We ran Boltzmann equation in the hybrid HSE06 on 2H-silver cobaltite (temperature: 300) and found that its orientationally averaged κph at T = 300 K from the BTE with HSE06 force constants is 81.93 W/(m K), its smallest principal value of the HSE06 BTE lattice thermal conductivity tensor at 300 K is 46.36 W/(m K), its κL,max/κL,min at 300 K (HSE06, BTE) is 2.15, its phonon ⟨Γ/ω⟩ at 300 K (HSE06, BTE) is 0.39 % and its κC/(κP + κC) at 300 K (phonon BTE, HSE06) is 0.08 %. We ran Boltzmann equation in the hybrid HSE06 on Sc6TeO12 [R-3] (temperature: 300) and found that its orientationally averaged κph at T = 300 K from the BTE with HSE06 force constants is 7.95 W/(m K), its smallest principal value of the HSE06 BTE lattice thermal conductivity tensor at 300 K is 7.16 W/(m K), its κL,max/κL,min at 300 K (HSE06, BTE) is 1.33, its phonon ⟨Γ/ω⟩ at 300 K (HSE06, BTE) is 1.90 % and its κC/(κP + κC) at 300 K (phonon BTE, HSE06) is 9.00 %. We ran Boltzmann equation in the hybrid HSE06 on MgHgSeS [P3m1] (temperature: 300) and found that its orientationally averaged κph at T = 300 K from the BTE with HSE06 force constants is 3.30 W/(m K), its smallest principal value of the HSE06 BTE lattice thermal conductivity tensor at 300 K is 2.15 W/(m K), its κL,max/κL,min at 300 K (HSE06, BTE) is 1.80, its phonon ⟨Γ/ω⟩ at 300 K (HSE06, BTE) is 4.16 % and its κC/(κP + κC) at 300 K (phonon BTE, HSE06) is 3.01 %. We ran Boltzmann equation in the hybrid HSE06 on ZrGe2O6 [P42/mnm] (temperature: 300) and found that its orientationally averaged κph at T = 300 K from the BTE with HSE06 force constants is 10.94 W/(m K), its smallest principal value of the HSE06 BTE lattice thermal conductivity tensor at 300 K is 10.20 W/(m K), its κL,max/κL,min at 300 K (HSE06, BTE) is 1.22, its phonon ⟨Γ/ω⟩ at 300 K (HSE06, BTE) is 2.07 % and its κC/(κP + κC) at 300 K (phonon BTE, HSE06) is 6.82 %. We ran Boltzmann equation in the hybrid HSE06 on Lu2O2(CN2) [P-3m1] (temperature: 300) and found that its orientationally averaged κph at T = 300 K from the BTE with HSE06 force constants is 6.39 W/(m K), its smallest principal value of the HSE06 BTE lattice thermal conductivity tensor at 300 K is 5.48 W/(m K), its κL,max/κL,min at 300 K (HSE06, BTE) is 1.25, its phonon ⟨Γ/ω⟩ at 300 K (HSE06, BTE) is 2.14 % and its κC/(κP + κC) at 300 K (phonon BTE, HSE06) is 3.01 %. When In2GeTe [I-42d] (temperature: 300) is calculated with Boltzmann equation in the hybrid HSE06 (remark: k-mesh untested), the orientationally averaged κph at T = 300 K from the BTE with HSE06 force constants is 5.51 W/(m K), the smallest principal value of the HSE06 BTE lattice thermal conductivity tensor at 300 K is 5.07 W/(m K) and the κL,max/κL,min at 300 K (HSE06, BTE) is 1.13. We ran Boltzmann equation in the hybrid HSE06 on SrZn2O3 [Cmc21] (temperature: 300, grain: 20) and found that its orientationally averaged κph at T = 300 K from the BTE with HSE06 force constants is 5.58 W/(m K), its smallest principal value of the HSE06 BTE lattice thermal conductivity tensor at 300 K is 4.49 W/(m K), its κL,max/κL,min at 300 K (HSE06, BTE) is 1.45, its phonon ⟨Γ/ω⟩ at 300 K (HSE06, BTE) is 2.07 %, its κC/(κP + κC) at 300 K (phonon BTE, HSE06) is 4.34 % and its directionally averaged HSE06 κL at 300 K with 20 nm grains is 2.57 W/(m K). When strontium tellurate [Pbcn] (temperature: 300) is calculated with Boltzmann equation in the hybrid HSE06, the orientationally averaged κph at T = 300 K from the BTE with HSE06 force constants is 3.41 W/(m K), the smallest principal value of the HSE06 BTE lattice thermal conductivity tensor at 300 K is 2.24 W/(m K), the κL,max/κL,min at 300 K (HSE06, BTE) is 2.06, the phonon ⟨Γ/ω⟩ at 300 K (HSE06, BTE) is 1.70 % and the κC/(κP + κC) at 300 K (phonon BTE, HSE06) is 6.00 %. Experimentally, HfNiSn (F-43m) has a thermal conductivity of 12 W/(m K) (300 K). We ran Boltzmann equation in the hybrid HSE06 on half-Heusler hafnium nickel stannide (temperature: 300) and found that its orientationally averaged κph at T = 300 K from the BTE with HSE06 force constants is 18.84 W/(m K), its smallest principal value of the HSE06 BTE lattice thermal conductivity tensor at 300 K is 18.84 W/(m K), its κL,max/κL,min at 300 K (HSE06, BTE) is 1.00, its phonon ⟨Γ/ω⟩ at 300 K (HSE06, BTE) is 0.52 % and its κC/(κP + κC) at 300 K (phonon BTE, HSE06) is 0.39 %. We ran Boltzmann equation in the hybrid HSE06 on Ag2BeSnTe4 [I-42m] (temperature: 300) and found that its orientationally averaged κph at T = 300 K from the BTE with HSE06 force constants is 2.30 W/(m K), its smallest principal value of the HSE06 BTE lattice thermal conductivity tensor at 300 K is 1.80 W/(m K), its κL,max/κL,min at 300 K (HSE06, BTE) is 1.42, its phonon ⟨Γ/ω⟩ at 300 K (HSE06, BTE) is 2.73 % and its κC/(κP + κC) at 300 K (phonon BTE, HSE06) is 3.88 %. When hafnium trisulphide [P21/m] (temperature: 300) is calculated with Boltzmann equation in the hybrid HSE06+D3, the orientationally averaged κph at T = 300 K from the BTE with HSE06 force constants is 13.96 W/(m K), the smallest principal value of the HSE06 BTE lattice thermal conductivity tensor at 300 K is 2.28 W/(m K), the κL,max/κL,min at 300 K (HSE06, BTE) is 11.51, the phonon ⟨Γ/ω⟩ at 300 K (HSE06, BTE) is 0.92 % and the κC/(κP + κC) at 300 K (phonon BTE, HSE06) is 0.64 %. We ran Boltzmann equation in the hybrid HSE06 on Ga3AlN4 [Pmn21] (temperature: 300, grain: 50) and found that its orientationally averaged κph at T = 300 K from the BTE with HSE06 force constants is 135.74 W/(m K), its smallest principal value of the HSE06 BTE lattice thermal conductivity tensor at 300 K is 133.32 W/(m K), its κL,max/κL,min at 300 K (HSE06, BTE) is 1.04, its phonon ⟨Γ/ω⟩ at 300 K (HSE06, BTE) is 0.34 %, its κC/(κP + κC) at 300 K (phonon BTE, HSE06) is 0.13 % and its directionally averaged HSE06 κL at 300 K with 50 nm grains is 18.0 W/(m K).